In experiments on ZrSiO4 (phase not stated), the static permittivity is 12 (293 K).
Q: What does GGA-PBE give for ZrSiO4 [I-4m2]?
A: The static dielectric constant is 35.9.

Measurements on unstrained Ba2YTaO6 (Fm-3m) find a static permittivity of 37.3 (ceramic, microwave frequency).
Task: estimate the GGA-PBE result for double perovskite barium yttrium tantalate [Fm-3m] (+2% uniaxial strain along [110], other dimensions held).
Answer: static dielectric constant 80.9

Q: What does GGA-PBE give for BC2N [P2221] (-2.4% biaxial strain in the (010) plane)?
A: The static dielectric constant is 6.6.

Task: estimate the GGA-PBEsol result for RbAuSe [Cmcm].
Answer: static dielectric constant 8.8

Task: estimate the GGA-PBE result for InPS4 [I-4] (+3% uniaxial strain along [100]).
Answer: static dielectric constant 9.0

Task: estimate the GGA-PBE result for Mg4SeTe3 [P3m1].
Answer: static dielectric constant 8.1

Q: What does GGA-PBEsol give for Cd2GeSiO6 [R3]?
A: The static dielectric constant is 13.1.

Task: estimate the GGA-PBEsol result for Y2ScAlO6 [P-6m2] (at 6 GPa).
Answer: static dielectric constant 17.3

Task: estimate the GGA-PBEsol result for YScGaN3 [P3m1] (-2.4% biaxial strain in the (0001) plane).
Answer: static dielectric constant 45.3

Task: estimate the GGA-PBEsol result for Hf3ZrO8 [P-4m2] (remark: doubtful).
Answer: static dielectric constant 60.2

In experiments on unstrained CdS (hexagonal, P63mc), the static permittivity is 10 (at 1 MHz).
Task: estimate the GGA-PBE result for wurtzite CdS [P63mc] (+0.75% biaxial strain in the (0001) plane) (remark: doubtful).
Answer: static dielectric constant 10.3

Task: estimate the GGA-PBE result for AgScPBr [R3m] (on the lattice of KScPBr).
Answer: static dielectric constant 14.8

Q: What does PBE+D3(BJ) give for LuOBiS2 [P4/nmm] (remark: doubtful)?
A: The static dielectric constant is 62.1.

Q: What does GGA-PBE give for Mg3ZnO4 [Cmmm]?
A: The static dielectric constant is 13.7.

Task: estimate the GGA-PBEsol result for LiGaS2 [P-3m1] (+3% biaxial strain in the (0001) plane, other dimensions held).
Answer: static dielectric constant 24.7

Q: What does GGA-PBE give for SnSiO4 [P-421m]?
A: The static dielectric constant is 17.3.

As measured, unstrained AlN (2H, P63mc) has a static permittivity of 8.5.
Q: What does GGA-PBEsol give for wurtzite aluminum nitride [P63mc] (-0.75% biaxial strain in the (0001) plane)?
A: The static dielectric constant is 8.5.

As measured, B2O3 (amorphous) has a static permittivity of 3.2 (trace sodium oxide impurity).
Q: What does GGA-PBEsol give for alpha-boric oxide [P3121]?
A: The static dielectric constant is 5.6.

Task: estimate the r²SCAN result for GaAl3N4 [Pm] (-2% biaxial strain in the (010) plane).
Answer: static dielectric constant 8.3

Task: estimate the PBE+D3(BJ) result for HfZrS3Se [P3m1] (remark: doubtful).
Answer: static dielectric constant 38.7

Q: What does GGA-PBEsol give for zircon-type scandium orthophosphate [I41/amd] (-0.75% uniaxial strain along [110])?
A: The static dielectric constant is 11.4.

In the lab, SrCl2 (Fm-3m) shows a static permittivity of 9.2 (at 3.75 MHz).
Q: What does r²SCAN give for strontium chloride [Pnnm]?
A: The static dielectric constant is 6.8.

Measurements on unstrained AlP (F-43m) find a static permittivity of 9.8 (300 K).
Q: What does GGA-PBE give for 2H-aluminium phosphide (+3% uniaxial strain along [1-100])?
A: The static dielectric constant is 10.6.

As measured, unstrained Ag3VO4 (C2/c) has a static permittivity of 13 (polycrystal, 92% dense, 298 K, AC impedance spectroscopy).
Q: What does r²SCAN give for monoclinic silver orthovanadate (-2.25% biaxial strain in the (001) plane)?
A: The static dielectric constant is 10.5.

Task: estimate the GGA-PBE result for ScGa2AlO6 [R3].
Answer: static dielectric constant 16.5

Q: What does GGA-PBE give for WTeO6 [R-3] (+3% biaxial strain in the (0001) plane) (remark: doubtful)?
A: The static dielectric constant is 37.3.

Task: estimate the DFT-LDA result for LuYO3 [P3m1] (on the lattice of LaYO3).
Answer: static dielectric constant 54.2

When RbBr (Fm-3m) is measured, the static permittivity is 4.9 (NaCl structure, 298 K).
Task: estimate the GGA-PBE result for rock salt rubidium bromide [Fm-3m].
Answer: static dielectric constant 5.7

Task: estimate the GGA-PBEsol result for Ge3SiO8 [Cmmm] (+1% biaxial strain in the (001) plane).
Answer: static dielectric constant 14.0

Q: What does GGA-PBE give for Al3InP4 [Amm2] (+2.25% uniaxial strain along [100])?
A: The static dielectric constant is 11.4.

Task: estimate the PBE+D3(BJ) result for ZrCl4 [C2/c].
Answer: static dielectric constant 6.1

Q: What does r²SCAN give for cubic tricesium hexafluoroaluminate (+2% uniaxial strain along [111])?
A: The static dielectric constant is 9.2.